Computed values

thallium gold sulfide (TlAu3S2) (space group Ima2); r²SCAN; total magnetic moment per atom: 0.00 μB per atom
cesium mercury aluminum telluride (CsHgAlTe3) (space group P2_1/c), temperature: 300; r²SCAN; c-axis lattice thermal conductivity at room temperature from the Boltzmann transport equation with r2SCAN: 0.35 W/m-K
CuHgAlTe3 (space group P2221), temperature: 300; Boltzmann equation in r2SCAN; directionally averaged lattice thermal conductivity κ_L at room temperature from the r2SCAN phonon BTE: 0.67 W/m-K; r2SCAN BTE phonon thermal conductivity κ_ph in the direction of poorest heat conduction at room temperature: 0.26 W/m-K; highest-to-lowest directional ratio of lattice thermal conductivity κ_l at room temperature obtained by solving the BTE with r2SCAN force constants: 3.35; mean relative phonon linewidth at room temperature (r2SCAN): 4.5 %; relative coherence contribution to the lattice thermal conductivity at room temperature (BTE, r2SCAN): 19.99 %
Ca3CdCo8O16 (space group Pm), temperature: 300; Boltzmann equation in PET-MAD, on a structure that the potential relaxed and DFT didn't; MLIP-BTE ⟨κ_lat⟩ at room temperature: 17.51 W/m-K; κ_ph at room temperature along the most thermally conductive direction, from the BTE using a machine learning potential (MLP): 33.59 W/m-K; lowest directional lattice thermal conductivity at room temperature from the Boltzmann transport equation with a machine-learning interatomic potential: 8.58 W/m-K; max/min LTC anisotropy at room temperature (MLIP-BTE): 3.91; directionally averaged lattice thermal conductivity κ_L of the isotopically pure crystal at room temperature from the phonon BTE with an ML potential: 17.80 W/m-K; MLIP-BTE average phonon linewidth normalized by frequency at room temperature: 0.67 %
Cs2SnGeTe4 (space group P21/c); r2SCAN+rVV10; mean atomic volume: 41.7 Å³/atom
C5H8ON2F4 (space group C2/c), (010) slab; r2SCAN+rVV10; surface energy γ: 0.17 J m⁻²
titanium tin oxide (TiSn7O16) (space group Cmmm); r²SCAN; mean atomic volume: 11.9 Å³/atom
ordered In0.25Ga0.75S (space group Cmce); r2SCAN+rVV10; largest eigenvalue of κ_lat (r2SCAN, phonon BTE, T = 300 K): 17.03 W/m-K
ZnMoSeO6 (space group P2_12_12); r2SCAN+rVV10; theoretical density: 5.07 g/cm³; energy above the convex hull of competing phases: 48 meV/atom; atomisation energy per atom: 4.62 eV atom⁻¹
tantalum tungsten nitride (TaWN2) (space group P-6m2); PBEsol; formation energy from the elements: -0.78 eV atom⁻¹
LiCa3Mg5P5S (space group P3m1); HSEsol; total magnetic moment per atom: 0.00 μB per atom
W-Mo-Tc-Al compound W6Mo4Tc3Al (space group P4/mmm); PBEsol; theoretical density: 14.18 g/cm³; energy above the convex hull of competing phases: 19 meV/atom; total DOS at the Fermi energy: 0.58 per eV per atom
ZnSb2O4 (space group P4_2/mbc); r2SCAN with independent particles and HSE06's gap, at 589 nm; Δn at 589 nm (for hν < direct E_g): 0.069; sub-direct-gap refractive index n(589 nm): 2.15
potassium sodium gold antimonide (KNaAuSb) (space group Pmmn); r2SCAN+rVV10 with independent particles and HSE06's gap, at long wavelengths; zero-frequency birefringence at the independent-particle level: 0.919; long-wavelength refractive index (IPA): 3.14
In3GeO6 (space group Cmc2_1); r²SCAN; r2SCAN plasma frequency: 3.09 eV; r2SCAN resistivity of a square wire of width 8 nm at room temperature: 59.8 uOhm cm; phonon-limited resistivity at 77 K from the Ziman formula (r2SCAN): 2.84 uOhm cm; Drude relaxation time at room temperature (r2SCAN): 16.3 fs; r2SCAN relative temperature coefficient of the electron-phonon resistivity, d(ln ρ)/dT, at room temperature: 0.440 % per K; maximum-to-minimum directional resistivity ratio from the r²SCAN functional: 1.58
C29H4 (space group P-1); r2SCAN+rVV10; K_0: 140 GPa
zirconium titanium tin oxide (Zr3TiSn4O12) (space group R3m); HSE06; total magnetic moment per atom: 0.00 μB per atom
TaS3 (space group P-1); r²SCAN; hyperbolic bandwidth: 0.00 eV; C* (CIE L*C*h): 2; lightness L*: 64; CIELAB red–green component: -1; yellowness (b*): -1; solar-weighted absorptance of a planar surface: 69 %
Al2GeO5 (space group Imm2); r²SCAN; electronic part of the relative permittivity at the r²SCAN level: 3.19
hafnium oxide (HfO2) (space group Pbcn), NM calculation; HSE06; calculated minimum direct energy gap: 6.45 eV; theoretical density: 9.49 g/cm³; vs measured: HfO2 (monoclinic, P21/c): smallest direct gap = 5.61 eV (powder, 300 K, diffuse reflectance); HfO2 (phase not stated): density = 10.2 g/cm³
AlSbO4 (space group Cmm2); HSE06; formation energy from the elements: -2.11 eV atom⁻¹
Be8BAsSe2S6 (space group P3m1); r²SCAN; formation energy from the elements: -0.99 eV atom⁻¹
NaS2 (space group I-42d); r2SCAN+rVV10; mean refractive index change per unit pressure: 43.97 10⁻³ per GPa; max. stress optical coefficient (SOC): 37.9 per TPa; highest AO figure of merit for longitudinal acoustic waves: 63.06 10⁻¹⁵ s³/kg; highest value of the Brillouin figure n⁷p²/(ρv): 2312.3 10⁻⁹ m² s/kg
yttrium niobium cobalt antimonide (YNbCo2Sb2) (space group P-4m2); r²SCAN; theoretical density: 7.94 g/cm³; energy above the convex hull of competing phases: 82 meV/atom; atomisation energy per atom: 4.75 eV atom⁻¹
Cd2Sn2As3P (space group C2); HSE06; calculated electronic band gap: 0.51 eV
HoCo2B2 (space group I4/mmm); r²SCAN; theoretical density: 8.77 g/cm³; energy above the convex hull of competing phases: -43 meV/atom; total DOS at the Fermi energy: 0.28 per eV per atom
copper tantalum niobium oxide (Cu2TaNbO6) (space group C2/m), gap: own, wavelength: 193, period: 100, width: 30, height: 150; r2SCAN+U, with independent particles; 193 nm refractive index (RI) of the film: 2.02; film k at 193 nm: 1.33
thallium indium phosphide (TlIn5P6) (space group P31m), bands: hse06, direction: fastest, kelvin: 300, field: 100, length: 50; ensemble Monte Carlo (on r2SCAN's valleys corrected by HSE06); electron v_d,max: 2.56 10⁷ cm/s; electric field to reach 90% of the maximum electron drift velocity: 7.3 kV/cm; electron peak-velocity field: 10 kV/cm; percentage fall in electron velocity from its maximum on doubling the field: 36 %; v_drift (electrons, F = 100 kV/cm): 0.71 10⁷ cm/s; average energy per electron in an electric field of 100 kV/cm: 0.778 eV
LuYGeAs (space group R3m), spin-orbit: if heavy; the Boltzmann equation for a metal (r2SCAN, scaled by Ziman's formula, with PBEsol's spin-orbit correction); phonon-limited resistivity at 77 K from the Ziman formula (r2SCAN, including any spin-orbit correction): 6.39 uOhm cm
MgGaON (space group Pca21); r²SCAN; BTE-calculated LTC along the a axis at room temperature using r2SCAN: 55.36 W/m-K; lattice thermal conductivity along the b axis at room temperature (BTE, r2SCAN): 41.44 W/m-K; c-axis lattice thermal conductivity at room temperature from the Boltzmann transport equation with r2SCAN: 65.38 W/m-K; phonon mean free path at 50% cumulative lattice thermal conductivity at room temperature (BTE, r2SCAN): 177.8 nm; average lattice thermal conductivity κ_L at room temperature without isotope scattering (Boltzmann transport equation, r2SCAN): 57.28 W/m-K; τ_4ph⁻¹/τ_tot⁻¹ for heat-carrying modes (r2SCAN-BTE, T = 300 K): 2.8 %
FeAlBP3O12 (space group P-3); PBE0 (remark: the magnetic order is undecided); total magnetic moment per atom: 0.00 μB per atom
cubic La2O3; an optimally tuned hybrid (PBE-based); optimally tuned α_SR: 23.4 %; spread of the Wannier function used for tuning: 1.48 Å²